Simulation summary

At the DFT-PBEsol level, Ag2MnGeSe4 (I-42m) (remark: not the ground state) shows a volume of 20.6 Å³/atom.
At the DFT-r2SCAN level, sodium monoxide (#62) (ε_[100] = +2%, uniaxial) shows a volume of 13.0 Å³/atom. In the lab, unstrained Na2O (Fm-3m) shows a volume of 14.25 Å³/atom (diffraction).
According to GFN1-xTB (tight binding), ordered Si0.125Ge0.875 (#38) has a volume of 24.0 Å³/atom.
At the RPBE level, ZrMoO4F2 (Pmmm) shows a volume of 16.4 Å³/atom.
According to rev-vdW-DF2, AlBCTe (#156) has a volume of 15.5 Å³/atom.
According to MS2, CsLuC2O6 (C2/c) has a volume of 15.1 Å³/atom.
At the MACE-MPA-0 (machine-learned potential) level, AuNi (#166) ((0001) in-plane biaxial strain of -3%) shows a volume of 14.3 Å³/atom.
According to PET-MAD-S 1.6 (machine-learned potential), wurtzite SiGe (P63mc) (-2.25% uniaxial strain along [1-100]) has a volume of 21.1 Å³/atom.
According to PET-MAD-S 1.6 (machine-learned potential), Hf2Zr3TiN6 (Cm) (+1.5% biaxial strain in the (001) plane) has a volume of 11.8 Å³/atom.
According to DFT-PBEsol, cubic germanium(II) selenide has a volume of 21.5 Å³/atom. In the lab, GeSe (Pnma) shows a volume of 22.57 Å³/atom (diffraction).
At the rigid-ion Morse (force field) level, TiSi2O6 (C222) shows a volume of 15.5 Å³/atom.
At the PET-OMAD-S (machine-learned potential) level, Cd4SeTe3 (P3m1) (+1% biaxial strain in the (0001) plane) shows a volume of 33.1 Å³/atom.
According to DFT-r2SCAN, Zr2TiHfO8 (#121) ((001) in-plane biaxial strain of +1.5%) has a volume of 11.2 Å³/atom.
At the PET-MAD-S 1.6 (machine-learned potential) level, mercury(II) telluride (#186) shows a volume of 35.6 Å³/atom. In the lab, HgTe (F-43m) shows a volume of 33.85 Å³/atom (diffraction).
According to PBE+D3(BJ), InB3N2P2 (#25) has a volume of 14.3 Å³/atom.
At the DFT-PBEsol level, FeNi (#166) shows a volume of 10.9 Å³/atom. Measurements on FeNi (P4/mmm) find a volume of 11.49 Å³/atom (diffraction).
According to MACE-MPA-0 (machine-learned potential), Bi2Zn3 (#224) has a volume of 28.3 Å³/atom.
At the PET-MAD-S 1.6 (machine-learned potential) level, ordered Ga0.5Al0.5Sb (#156) shows a volume of 29.2 Å³/atom.
According to MACE-MPA-0 (machine-learned potential), Sc2FeLaO6 (#121) (remark: not the ground state) has a volume of 12.4 Å³/atom.
According to rev-vdW-DF2, PbSi5C3Ge3 (#156) (under an applied pressure of 8 GPa) has a volume of 14.6 Å³/atom.
At the DFT-PBE level, Au2Cu2TeSe (#38) shows a volume of 22.7 Å³/atom.
According to DFT-PBEsol, rock salt gallium monoarsenide (#225) has a volume of 18.7 Å³/atom. When GaAs (F-43m) is measured, the volume is 22.59 Å³/atom (diffraction).
At the DFT-PBE level, ZrFe2Si2 (#139) ((001) in-plane biaxial strain of +1.2%) shows a volume of 14.0 Å³/atom.
At the DFT-PBEsol level, InAgPBr (#10) shows a volume of 21.7 Å³/atom.